First-principles data

At the r²SCAN+U level, AgFeF5 in C2/c (temp. 300 K) shows a lattice thermal conductivity of 2.1 W m-1 K-1, a lattice contribution to thermal conductivity in the isotopically pure limit of 2.1 W m-1 K-1, a κ_L at 100 nm grain size of 2.0 W m-1 K-1, a thermal diffusivity of the lattice of 0.85 mm²/s, a volumetric specific heat at constant volume of 2.51 MJ/(m³ K) and a heat-capacity-weighted anharmonic linewidth (% of frequency) of 6.0. According to DFT (r2SCAN), HfZrO4 in P-1 (at 300 K) has a lattice thermal conductivity along the a axis of 9.9 W m-1 K-1, a lattice thermal conductivity along the b axis of 11 W m-1 K-1 and a κ_L along c of 8.9 W m-1 K-1. In experiments on EuMg2Sb2 (P-3m1), the thermal conductivity is 3.7 W/(m K) (polycrystal, 304 K, less the electrons' part). According to r²SCAN+rVV10, EuMg2Sb2 in P-3m1 (temp. 300 K) has a lattice thermal conductivity along the a axis of 6.2 W m-1 K-1, a lattice thermal conductivity along the b axis of 6.2 W m-1 K-1 and a κ_L along c of 6.5 W m-1 K-1. According to DFT (r2SCAN), SrP2O6 in P21/c (at 600 K) has a lattice thermal conductivity along the a axis of 1.7 W m-1 K-1, a lattice thermal conductivity along the b axis of 0.89 W m-1 K-1 and a κ_L along c of 0.94 W m-1 K-1.